Computed values

## F3InMn (space group Ama2, no. 40)
TASK results
remark: not the ground state
largest spin moment on one atom: 4.658 μB

## Au3Sr (space group R-3m, no. 166)
PBEsol results
lowest optical phonon at the zone centre (negative if imaginary): 37.74 cm⁻¹

## Ca2FeSbO6 (space group P21/c)
DD-PBE0 results
remark: not the ground state
calculated widest gap near the Fermi level: 2.985 eV
calculated gap between filled and empty levels: 2.985 eV
largest spin moment on one atom: 4.125 μB

## Al12Ga3Zn (space group P4/mmm, no. 123), neutral antisite aluminum on the gallium sublattice (site 1 of 2), pure-element reservoirs, 32-atom supercell
r²SCAN results
defect formation energy: -0.22 eV

## AlLa9Sn2 (space group P4/mmm, no. 123), neutral antisite aluminum on the tin sublattice, pure-element reservoirs, 24-atom supercell
PBEsol results
defect formation energy: 1.31 eV

## Bi2F12Zn (space group P-1, no. 2), two-dimensional structure, 2L
HSE06+D3(BJ) results
calculated smallest direct gap: 4.423 eV

## Co6P4Ti (space group P-6m2, no. 187), sulfur at the phosphorus position (6-fold site), substitution level 1/12
PBEsol results
density of states within about 0.4 eV of the Fermi level: 0.828 states/eV per atom

## ordered ScCu2Al0.5Ga2.5 (space group Cmmm, no. 65)
PBEsol results
bulk modulus: 110 GPa

## AlBNP (space group P3m1), Ge substituting for B, 1 in 9
r²SCAN results
lattice constant a: 3.182 Å
lattice constant c: 5.374 Å
mean distance from the doped site to its nearest neighbour: 1.945 Å
change in volume per atom: 2.913 %

## Ga4In2SeTe5, arsenic at the tellurium position (site 3 of 5) in a sheet, substitution level 1/15
HSE06 results
remark: doubtful
work function: 5.41 eV

## Ca2InPd (space group P4/mmm, no. 123), neutral antisite calcium on the palladium sublattice, pure-element reservoirs, 32-atom supercell
r2SCAN+SOC results
defect formation energy: 2.14 eV

## Sc4Sb2AsTe (space group P2/m), W substituting for Sc (next to 2 As, 3 Sb and 1 Te), 1 in 16
SOGGA results
density of states within about 0.4 eV of the Fermi level: 0.381 states/eV per atom

## FeNi3 (space group P4/mmm, no. 123)
EAM (force field) results
volume: 10.6 Å³/atom
measured: FeNi3 (Pm-3m): volume = 11.14 Å³/atom (diffraction)

## AgAu3Bi4Sr4 (space group P-43m, no. 215)
PBEsol results
volume: 29.3 Å³/atom

## Sc2SiGeO7 (space group P21)
rigid-ion Morse (force field) results
bulk modulus: 143 GPa

## Ag6Ga8In (space group R-3, no. 148), neutral silver vacancy, 30-atom host supercell
r²SCAN results
density of states within about 0.4 eV of the Fermi level: 0.287 states/eV per atom

## Ir8Mg, film, in (110) orientation,, ≈12-Å-thick layer, film plane {100} in the underlying cubic frame, outermost Ir exchanged for Pt
HSE06 results
calculated band gap: 0.00 eV

## HgZn3Se2Te2 (space group R3m)
r2SCAN+rVV10 results
calculated gap between filled and empty levels: 0.029 eV

## Sc2Te3 (space group R-3, no. 148)
SevenNet-l3i5 (machine-learned potential) results
shear modulus (Hill average): 17.17 GPa
Young's modulus (Hill average): 43.10 GPa
elastic constant C11: 53.00 GPa
elastic constant C12: 19.51 GPa
elastic constant C13: 18.36 GPa
elastic constant C33: 46.15 GPa

## CdHg3Te4 (space group R3m), (11-20) surface, 9.2 Å film
r²SCAN results
mean distance to the nearest neighbour: 2.772 Å
distance between the film's outermost nuclei: 7.564 Å
shortest distance between two atoms: 2.757 Å

## delta-Al3Pd2 (space group P-3m1, no. 164), iron at the aluminum position (11-fold site), substitution level 1/18
AM05 results
remark: doubtful: it includes the strain energy of another functional's geometry
substitution energy: 2.17 eV

## Cu2GeHgSTe3(0 1 0) surface (space group Cm, no. 8), film thickness 4.2 Å
SCAN+rVV10 results
ionization energy: 5.45 eV

## MgPt2W (space group P4/mmm, no. 123), neutral magnesium vacancy, 32-atom host supercell
PBEsol results
density of states within about 0.4 eV of the Fermi level: 0.474 states/eV per atom

## Ge3IrLa2 (space group P6/mmm, no. 191), ruthenium at the iridium position, substitution level 1/4
r²SCAN results
density of states within about 0.4 eV of the Fermi level: 0.444 states/eV per atom